At the HSE06 level, Ba3PdNb2O9 (P-3m1) shows a calculated lowest direct bandgap of 3.17 eV.
According to HSE06, orthorhombic yttrium molybdate (Pbcn, #60) has a calculated lowest direct bandgap of 5.54 eV.
At the HSE06 level, RbV₃O₈ (P2₁/m, #11) shows a calculated lowest direct bandgap of 3.64 eV.
According to HSE06, BiFeS₃ (Pcca, #54) has a calculated lowest direct bandgap of 1.69 eV and a bandgap calculated with spin–orbit coupling (SOC) of 1.57 eV.
According to HSE06+D3, SbAsTeSeS (P2₁/c, #14) has a calculated lowest direct bandgap of 1.41 eV, a bandgap calculated with spin–orbit coupling (SOC) of 1.19 eV, a density of 5.61 g/cc and an energy above the convex hull of competing phases of 37 meV per atom.
According to r2SCAN+U, Cu₂Mg₇O₉ (I4/mmm, #139) has a calculated lowest direct bandgap of 1.59 eV.
At the HSE06 level, K12SiTe3F10 (Pmmm) shows a calculated lowest direct bandgap of 3.32 eV, a bandgap calculated with spin–orbit coupling (SOC) of 3.10 eV, a density of 2.85 g/cc and an energy above the convex hull of competing phases of 16 meV per atom.
According to HSE06, Rb₂NaNbO₄ (Pmmn, #59) has a calculated lowest direct bandgap of 5.19 eV and a density of 3.57 g/cc.
According to HSE06, wolframite InTaO4 (P2/c) has a calculated lowest direct bandgap of 5.50 eV and a bandgap calculated with spin–orbit coupling (SOC) of 5.32 eV.
At the HSE06 level, BeZnGe₂As₄ (I4̄2m, #121) shows a calculated lowest direct bandgap of 0.77 eV.
According to HSE06, Cu₂SiS₃ (Imm2, #44) has a calculated lowest direct bandgap of 1.18 eV. Experimentally, Cu2SiS3 (Cc) has a band gap of 2.56 eV (powder).
According to HSE06, BSF (P3c1, #158) has a calculated lowest direct bandgap of 5.48 eV.